{"formula": "Mg2Si2PAs3", "sg": "C2", "xc": "PBEsol", "volume [Å³/atom]": 23}
{"formula": "Ca2Cu2PAs", "sg": "P-6m2", "xc": "BEEF-vdW", "volume [Å³/atom]": 20}
{"formula": "PbMgSSe", "sg": "C2/m", "xc": "SevenNet-0 (machine-learned potential)", "remark": "without LO-TO splitting", "highest zone-center phonon [cm-1]": 228}
{"formula": "Ag2ZnSnS3Se", "sg": "Cm", "xc": "PBEsol", "lowest optical phonon at the zone centre (negative if imaginary) [cm⁻¹]": 39.60}
{"formula": "Cs5AgO2Te", "sg": "P4/mmm", "xc": "GAM", "formation energy [eV/atom]": -0.8}
{"formula": "ordered TiSi0.5Ge0.5", "sg": "Cmmm", "xc": "HSE12", "theoretical band gap [eV]": 0.0}
{"formula": "titanium orthosilicate", "sg": "P63mc", "xc": "PBEsol+U", "volume [Å³/atom]": 21}
{"formula": "Cs2MgH4 (cesium magnesium hydride)", "sg": "I4/mmm", "xc": "SCAN0", "theoretical band gap [eV]": 5.0}
{"formula": "CsMg2Cd2P3 (cesium magnesium cadmium phosphide)", "sg": "R-3m", "xc": "HSE06", "density [g/cm³]": 4.054, "mean distance to the nearest neighbour [Å]": 2.691, "lattice constant a [Å]": 4.341, "lattice constant c [Å]": 37.60, "mean distance from the Cs site to its 12 nearest neighbours [Å]": 3.834}
{"formula": "BeMn3Te4 (beryllium manganese telluride)", "sg": "P3m1", "xc": "r²SCAN+rVV10", "remark": "not the ground state", "largest spin moment on one atom [μB]": 4.459}
{"formula": "ordered AlAs0.2Sb0.8", "sg": "Imm2", "xc": "mBJ", "theoretical smallest direct gap [eV]": 1.598}
{"formula": "Sr3Mg2Cu2As4 (strontium magnesium copper arsenide)", "sg": "P-3m1", "xc": "r²SCAN", "volume [Å³/atom]": 23}
{"formula": "Y-Rh-Al-Ga compound YRh2AlGa", "sg": "Fmm2", "xc": "PBEsol+DMFT", "largest lasting moment of a d shell in the paramagnet [μB]": 0.039, "largest instantaneous moment of a d shell [μB]": 1.157, "mass enhancement of the quasiparticles": 1.032}
{"formula": "Zn4SSe2Te", "sg": "P-4m2", "xc": "HISS+SOC", "theoretical band gap [eV]": 2.3}
{"formula": "Si4C3Ge", "sg": "I-42m", "case": "at 2.5 GPa", "xc": "HSE06", "theoretical smallest direct gap [eV]": 0.784}
{"formula": "BeZn2CdS4 (beryllium zinc cadmium sulfide)", "sg": "P-42m", "xc": "r²SCAN", "mean electronic relative permittivity": 5.361, "long-wavelength refractive index (mean over directions)": 2.315, "birefringence (extraordinary less ordinary index)": -0.022}
{"formula": "TaTi3C2N2", "sg": "P-6m2", "xc": "PBEsol", "remark": "without LO-TO splitting", "highest zone-center phonon [cm-1]": 757}
{"formula": "pyrochlore calcium pyrotantalate", "case": "at 2.5 GPa", "xc": "HSE06", "theoretical band gap [eV]": 3.8}
{"formula": "FeTaO4", "sg": "I-4m2", "xc": "PBEsol", "largest spin moment on one atom [μB]": 3.622, "experimental value": "FeTaO4 (P42/mnm): ordered moment 2.96 μB (for Fe, 77 K)"}
{"formula": "Ta4Al2CN", "sg": "P-3m1", "xc": "r²SCAN", "density of states within about 0.2 eV of the Fermi level [states/eV per atom]": 0.251}
{"formula": "cubic cesium silver antimony bromide", "xc": "r²SCAN", "remark": "without LO-TO splitting", "highest zone-center phonon [cm-1]": 171}
{"formula": "copper(I) tetrabromoaluminate", "sg": "I-4", "xc": "PBEsol", "volume [Å³/atom]": 29, "experimental value": "CuAlBr4 (P-42c): volume 29.04 Å³/atom (293 K, diffraction)"}
{"formula": "Pd-Au-In compound PdAuIn2", "sg": "P-3m1", "case": "-1.5% biaxial strain in the (0001) plane", "xc": "HSE06", "lowest optical phonon at the zone centre (negative if imaginary) [cm⁻¹]": 92.86}
{"formula": "ordered Hf0.25Zr0.75O2", "sg": "I-42m", "xc": "PBEsol", "volume [Å³/atom]": 11}